With LDA, we obtain for tetragonal AgPbTeF in P4/nmm, tetragonal (at 1.5 GPa) a theoretical lowest direct band-gap energy E_dir of 1.314 eV.

With HSE12, we obtain for orthorhombic In₂Al₂N₃As in Cmm2, orthorhombic (at 3 GPa) a theoretical lowest direct band-gap energy E_dir of 0.256 eV.

With DD-r2SCANH, we obtain for tetragonal perovskite KNbO₃ (uniaxial strain ε = -2% along [001]) a theoretical lowest direct band-gap energy E_dir of 4.307 eV.

Calculations on monoclinic WO₃ in P2₁/c, monoclinic (uniaxial strain ε = +2% along [010]) with r2SCAN0+SOC (remark: doubtful: the cells may differ in a second way, such as a distortion that only some of them made, so their differences needn't come from the stated change) yield a theoretical lowest direct band-gap energy E_dir of 3.969 eV, an E_strained − E_unstrained of 1.608 meV/atom and an applied uniaxial stress (σ > 0 for tension) of 1.394 GPa. In experiments on unstrained WO3 (P21/c), the smallest direct gap is 3.5 eV (direct optical gap, photoelectrochemical).

With HSE06, we obtain for monoclinic ZnN₆ in C2, monoclinic (uniaxial strain ε = +1% along [100]) a theoretical lowest direct band-gap energy E_dir of 5.003 eV.

With HISS, we obtain for orthorhombic Rb₂TeS₂ in Cmc2₁, orthorhombic a theoretical lowest direct band-gap energy E_dir of 2.440 eV.

Calculations on hexagonal Rb₄Na₂PAs in P6̄m2, hexagonal with r2SCAN+SOC yield a theoretical lowest direct band-gap energy E_dir of 0.514 eV.

Calculations on Mg2HgZn2Se5 in R3m (+1% uniaxial strain along [11-20]) with r2SCAN yield a theoretical lowest direct band-gap energy E_dir of 1.000 eV.

With HSE06, we obtain for rhombohedral InAlO₃ in R3c, rhombohedral (lattice parameters set to BiAlO₃ values) a theoretical lowest direct band-gap energy E_dir of 3.549 eV.

Calculations on monoclinic Cu₂CdSiSTe₂Se in Cm, monoclinic (+2.4% shear deformation between [100] and [010]) with evGW0@r2SCAN yield a theoretical lowest direct band-gap energy E_dir of 0.987 eV.

With r2SCAN0, we obtain for tetragonal AgCdPO₄ in I4̄, tetragonal (lattice parameters set to NaCdPO₄ values) a theoretical lowest direct band-gap energy E_dir of 4.617 eV.

With HSE12s, we obtain for monoclinic Si in C2/m, monoclinic (uniaxial strain ε = +1% along [100]) a theoretical lowest direct band-gap energy E_dir of 1.100 eV. Measurements on unstrained Si (Fd-3m) find a smallest direct gap of 3.4 eV (298 K, at Γ).

With HSE06, we obtain for monoclinic MgCdZn₂TeSe₃ in Cm, monoclinic (+0.75% shear deformation between [010] and [001]) a theoretical lowest direct band-gap energy E_dir of 2.163 eV.

With HSE06, we obtain for monoclinic Cd₃Zn₂STe₄ in Cm, monoclinic a theoretical lowest direct band-gap energy E_dir of 1.604 eV.

With HSE06, we obtain for stannite Cu₂CdGeSe₄ a theoretical lowest direct band-gap energy E_dir of 0.955 eV. Measurements on it find a band gap of 1.2 eV (tetragonal stannite, single crystal, 300 K, optical absorption).

Calculations on BaCO3 in R32 with DD-PBE0 yield a theoretical lowest direct band-gap energy E_dir of 7.930 eV.

With DD-r2SCANH, we obtain for tetragonal GaAl₂N₃ in P4/nmm, tetragonal (at 5 GPa) a theoretical lowest direct band-gap energy E_dir of 4.552 eV. Measurements on GaAl2N3 (alloy, P63mc) find a band gap of 4.87 eV (film, optical transmittance and reflectance).

With HSE06, we obtain for tetragonal GaAl₄P₅ in I4̄, tetragonal ((001) biaxial strain, ε = +1.6%) a theoretical lowest direct band-gap energy E_dir of 2.978 eV.

Calculations on bixbyite In₂O₃ ((001) biaxial strain, ε = -1.2%) with evGW0@PBEsol yield a theoretical lowest direct band-gap energy E_dir of 1.952 eV. When unstrained In2O3 (cubic, Ia-3) is measured, the band gap is 2.8 eV (direct).

With HSE06, we obtain for tetragonal YInOSe₂ in P4/nmm, tetragonal a theoretical lowest direct band-gap energy E_dir of 1.662 eV, a shear modulus (VRH average) of 30.59 GPa, an E_VRH of 81.01 GPa, a Voigt-Reuss-Hill Poisson ratio ν_VRH of 0.324, a v_L (polycrystal) of 4.453 km s⁻¹ and a transverse elastic wave velocity in the polycrystal of 2.271 km s⁻¹.

With B3LYP, we obtain for RbBiS2 in R-3m a theoretical lowest direct band-gap energy E_dir of 2.869 eV.

With HSE06, we obtain for tetragonal GaAl₄N₂P₃ in I4̄m2, tetragonal (under biaxial strain of +1.6% in the (001) plane, other dimensions fixed) a theoretical lowest direct band-gap energy E_dir of 0.690 eV, an E_strained − E_unstrained of 7.018 meV/atom and an average in-plane stress (tensile positive) of 4.324 GPa.

With HSE06, we obtain for cubic LaInF₆ in Fm3̄m, cubic (under biaxial strain of +2% in the (001) plane, other dimensions fixed) a theoretical lowest direct band-gap energy E_dir of 8.025 eV, an E_strained − E_unstrained of 10.25 meV/atom and an average in-plane stress (tensile positive) of 3.630 GPa.

Calculations on monoclinic Ga₃AlN₄ in Cm, monoclinic with TASK yield a theoretical lowest direct band-gap energy E_dir of 1.412 eV. Measurements on Ga3AlN4 (alloy, P63mc) find a band gap of 3.95 eV (film, 106 nm, 300 K, spectroscopic ellipsometry).